Calculated properties

Crystal  Space group  Case  experiment  Theory  Volume [Å³/atom]
indium aluminum nitride In5Al2N7  C2  -  -  PET-OMat-S (machine-learned potential)  14.3
VAsF  P3m1  -  -  PBE+D3(BJ)  14.1
W4S3Se2Te3  Pm  (001) plane strained biaxially by +1.5%  -  r2SCAN+rVV10  23.4
tetragonal TiSrO3  I4/mcm  -  volume = 11.84 Å³/atom (diffraction)  PET-OMat-S (machine-learned potential)  12.2
Si3Ge2Sn  P3m1  -1% [1-100] uniaxial strain  -  GGA-PBE  23.7
Ta2VN3  Pmn21  -  -  PET-OMat-S (machine-learned potential)  10.2
tungsten silicide WSi2  P6/mmm  -  WSi2 (I4/mmm): volume = 13.48 Å³/atom (diffraction)  PET-OMAD-S (machine-learned potential)  13.7
RuIr3Si8  C2/m  -  -  GGA-PBE  15.5